DFT results

crystal & space group & case & functional & remark & calculated band gap [eV] & measured \\
\hline
Mg2AsSbO6 & R-3 & - & DFT-HSE06 & - & 2.96 & - \\
SnAgAu2 & Pm & - & DFT-HSE06 & - & 0.00 & - \\
ordered Mg0.5Cd0.5SiAs2 & I-4 & - & DFT-PBEsol & - & 1.10 & - \\
ordered WTiS3.5Se0.5 & P3m1 & (0001)-plane biaxial strain: +3% & HSEsol & - & 0.00 & - \\
Ir7Ti & Fm-3m & (001)-plane biaxial strain: -2% & HISS+SOC & - & 0.00 & - \\
ordered In0.2Al0.8As0.2Sb0.8 & R3m & [11-20] axis strained uniaxially by -1.5% & HSE03 & - & 0.31 & - \\
ordered GeS0.5Se0.25Te0.25 & P4mm & - & DFT-PBEsol & - & 0.28 & - \\
In3Hg2CdSb3O3 & Cm & - & DFT-HSE06 & - & 0.74 & - \\
In5P2As3 & Imm2 & - & DFT-PBEsol & - & 0.00 & In5P2As3 (alloy, F-43m): band gap 0.79 eV (film, 77 K, photoluminescence) \\
NbKSe3 & R-3 & - & HSE03 & - & 1.49 & - \\
PtB & P63/mmc & - & HISS & - & 0.00 & - \\
chalcopyrite beryllium silicon nitride & I-42d & - & RS-DDH & - & 5.36 & - \\
LiHS & Ama2 & - & DFT-PBEsol & - & 3.28 & - \\
tungsten aluminium boride MAB phase & - & - & r2SCAN+SOC & - & 0.00 & - \\
Al2GeSe & I-42d & - & DD-RSH-CAM & - & 1.87 & - \\
GaTi6Si & Pm-3 & - & DFT-r2SCAN & - & 0.00 & - \\
ZnMgBa & P4/nmm & - & DFT-r2SCAN & - & 0.00 & - \\
Pb2Hg3Se5 & R3m & - & DFT-HSE06 & - & 0.59 & - \\
PbSrSeO6 & P312 & - & DFT-PBEsol & - & 1.57 & - \\
InNaAg2I4 & P2/m & at the lattice parameters of K2NaInI4 & TPSSh & - & 2.59 & - \\
BaCO3 (barium carbonate) & R32 & at the lattice parameters of SrCO3 & DD-PBE0 & - & 8.15 & - \\
Mo4RuNb & Cmmm & - & HISS & - & 0.00 & - \\
SnGe4C & I-4m2 & -0.75% biaxial strain in the (001) plane & v2-sregTM & - & 0.00 & - \\
AlP (aluminum monophosphide) & P42/mnm & - & GLLB-SC & - & 3.16 & AlP (zincblende, F-43m): band gap 2.43 eV (300 K, indirect) \\
Sc3Y & P63/mmc & - & DFT-r2SCAN & - & 0.00 & - \\
CoFeTa4 & I422 & shear strain of +3% between the [110] and [001] directions & DFT-HSE06 & - & 0.00 & - \\
ordered Mg0.25Hg0.5Zn0.25Se & R3m & [0001] axis strained uniaxially by +2.4% & DFT-PBEsol & - & 0.00 & - \\
TbSBr & Pmmn & - & HSE06+D3(BJ) & not the ground state; doubtful & 3.65 & - \\
Pt3Mo5 & Cmmm & - & DFT-r2SCAN & - & 0.00 & - \\
Ga3AlN3P & Cm & - & optB88-vdW & - & 0.00 & - \\
LaCuAl3 & Fmm2 & - & SG4 & - & 0.00 & - \\
Mn2As (dimanganese arsenide) & P4/nmm & - & DFT-r2SCAN & - & 0.00 & - \\